When half-Heusler NiMnSb in No. 216 (+1.2% uniaxial strain along [001]) is calculated with PBEsol, the net moment is 1.3 μB/atom. In experiments on unstrained NiMnSb (C1b, F-43m), the saturation moment per atom is 1.3 μB. We ran PET-OMAD-S (machine-learned potential) on Pt3Cd7 in No. 229 (remark: without LO-TO splitting) and found that its top optical phonon is 196 cm-1. When CuGaCr4S8 in F-43m (-1% uniaxial strain along [111]) is calculated with PBE, the lattice constant a is 9.958 Å, the density is 4.021 g/cm³, the mean distance to the nearest neighbour is 2.329 Å, the shortest distance from Cr to its first shell of neighbours is 2.367 Å and the longest distance from Cr to its first shell of neighbours is 2.440 Å. In experiments on unstrained CuGaCr4S8 (A-site-ordered spinel (breathing pyrochlore), F-43m), a = 9.92 Å (300 K, synchrotron powder XRD). When WMo3Se2Te6 in Cm (-1.5% uniaxial strain along [010]) is calculated with vdW-DF-cx, the hole mass (harmonic mean over directions) is 2.142 m_e. We ran RPBE on La2LuScO6 in No. 8 and found that its calculated smallest direct gap is 3.500 eV. We ran PBE+D3(BJ) on YLuCl6 in No. 5 (remark: without LO-TO splitting) and found that its top optical phonon is 262 cm-1. When GaSBr in No. 59 is calculated with PBEsol (remark: doubtful: it includes the strain energy of another functional's geometry), the energy of formation is -0.8 eV/atom. We ran LAK on Mg4VN4 in No. 215 (-2.4% biaxial strain in the (110) plane) and found that its net moment is 0.1 μB/atom. We ran PBEsol on InAlAs2 in P3m1 (+2.4% uniaxial strain along [0001]) (remark: doubtful: the gap is so narrow that the bands may be inverted) and found that its mean electron mass is 0.03 m_e. We ran PBE on α-quartz silica and found that its density is 2.486 g/cm³, its mean distance to the nearest neighbour is 1.625 Å, its lattice constant a is 5.023 Å, its lattice constant c is 5.511 Å and its shortest distance from Si to another atom is 1.625 Å. In experiments on SiO2 (P3221), the density is 2.65 g/cm³ (β-quartz (low-temperature, trigonal), 298 K) and a = 4.914, c = 5.405 Å (α-quartz). We ran PBE on rock-salt hafnium nitride in No. 225 and found that its density of states within about 0.2 eV of the Fermi level is 0.307 states/eV per atom, its mean Fermi velocity is 10.73 10⁵ m/s, its shear modulus (Hill average) is 162.6 GPa, its Young's modulus (Hill average) is 406.3 GPa, its elastic constant C11 is 586.2 GPa and its elastic constant C12 is 112.5 GPa. In experiments on it, the shear modulus is 141 GPa (isotropic average), the Young's modulus is 420 GPa (ceramic, 298 K, 5% porosity), the C11 is 679 GPa (295 K, neutron scattering) and the C12 is 119 GPa (rock salt). When VCoB2 in No. 119 is calculated with r²SCAN, the density of states within about 0.2 eV of the Fermi level is 0.435 states/eV per atom. When Mn2PdZn in No. 123 (+2.4% biaxial strain in the (001) plane, other dimensions held) is calculated with PBEsol (remark: not the ground state), the net moment is 2.0 μB/atom. When CaZn5 in P6/mmm is calculated with MACE-MPA-0 (machine-learned potential), the volume is 18 Å³/atom. We ran PET-OMAD-S (machine-learned potential) on ordered Ga0.2Sc0.6Al0.2N in No. 8 (remark: without LO-TO splitting) and found that its top optical phonon is 655 cm-1. When an isolated sheet of ordered Ti0.5Zr0.5BiBr is calculated with vdW-DF-cx (remark: doubtful), the density of states within about 0.2 eV of the Fermi level is 0.561 states/eV per atom.